MgZnO2 (space group Pmn21), -1.6% uniaxial strain along [001] by r2SCAN+rVV10 -> calculated smallest direct gap 2.214 eV [measured: MgZnO2 (alloy, P63mc): band gap 4.5 eV (film)]
tetragonal rutile O2Sn by GW (G0W0@PBE) -> calculated smallest direct gap 1.999 eV [measured: band gap 3.6 eV (bulk)]
H6Na2O10SSe (space group #1) by vdW-DF-C09 -> calculated smallest direct gap 3.982 eV
InTe, 2D sheet by HSE06@PBE -> calculated smallest direct gap 1.968 eV
Ca2VN3 (space group C2/c), at 6 GPa by DFT-r2SCAN -> calculated smallest direct gap 2.149 eV
Cs2GeI6Pb (space group #225) by HSE06@PBE -> calculated smallest direct gap 1.172 eV
InGaTe2 (space group P-6m2) by PBE+D4 -> calculated smallest direct gap 0.186 eV
CdGa4O8Zn (space group #216), -2.4% biaxial strain in the (110) plane by DFT-PBEsol -> calculated smallest direct gap 2.011 eV
Al6PAs3Sb2 (space group P3m1), at 6 GPa by DFT-PBE -> calculated smallest direct gap 0.557 eV
AlBr8Mg2Tl (space group #65) by DFT-PBE -> calculated smallest direct gap 1.747 eV
wurtzite AsGa, -2.25% uniaxial strain along [11-20], other dimensions held by GW (G0W0@PBE) -> calculated smallest direct gap 1.423 eV [measured: unstrained AsGa (zincblende, F-43m): band gap 1.4 eV]
AlInO3 (space group #167) by PBE0 -> calculated smallest direct gap 4.506 eV